Calculated properties

We ran B3LYP on phase II CsNO3 and found that its calculated least direct gap is 5.72 eV.
As measured, NiCr2O4 (Fddd) has an ordered moment of 1.83 μB (for Ni, 2 K, neutron powder diffraction) and an ordered moment of 1.49 μB (for Cr, 2 K, neutron powder diffraction). We ran optB86b-vdW on NiCr2O4 in Fd-3m and found that its spin moment of Ni is 1.26 μB and its spin moment of Cr is 2.23 μB.
In the lab, GdN (Fm-3m) shows a formation enthalpy of -331 kJ/mol (rock salt). When GdN in Fm-3m is calculated with HSEsol, the formation energy is -1.7 eV per atom.
When Cs2KMnF6 in No. 225 is calculated with vdW-DF2, the spin moment of Mn is 3.19 μB.
Experimentally, NaClO3 (P213) has a formation enthalpy of -83.6 kcal/mol, or -0.725 eV/atom (291 K). We ran GGA-PBE on cubic NaClO3 and found that its formation energy is -0.7 eV per atom.
We ran vdW-DF-cx on PbFeO(BO3) in No. 62 and found that its formation energy is -1.7 eV per atom.
When hexagonal La2O2S in P-3m1 is calculated with r2SCAN0, the calculated band gap is 5.0 eV.
Experimentally, Li2ZnGe (F-43m) has a volume of 14.28 Å³/atom (diffraction). When Li2ZnGe in No. 216 is calculated with r2SCAN+D4, the volume is 14 Å³ per atom.